{"formula": "iron cobalt platinum nitride FeCo2PtN", "sg": "P4/mmm", "case": "+2% equibiaxial strain in (001)", "xc": "TPSS", "magnetic moment per atom [μB/atom]": 1.27}
{"formula": "lead tin oxide PbSnO3", "sg": "I4/mcm", "xc": "vdW-DF-cx", "computed direct band gap [eV]": 1.894, "measured": "PbSnO3 (Fd-3m): band gap = 2.8 eV (powder, UV-vis diffuse reflectance)"}
{"formula": "rubidium magnesium hydride Rb2MgH4", "sg": "I4/mmm", "case": "fixed Cs2MgH4 cell", "xc": "DFT-PBEsol", "elastic constant C33 [GPa]": 10.31, "elastic constant C44 [GPa]": 10.36, "Poisson's ratio (Voigt–Reuss–Hill average)": 0.084, "longitudinal wave speed cL in a polycrystal [km s⁻¹]": 3.163, "vt (polycrystal) [km s⁻¹]": 2.131, "Debye temperature (elastic) [K]": 260.9}
{"formula": "Cu-In-Sn compound CuInSn", "sg": "R-3m", "xc": "PET-OMat-S (machine-learned potential)", "remark": "without LO-TO splitting", "top zone-centre optical mode [cm⁻¹]": 168}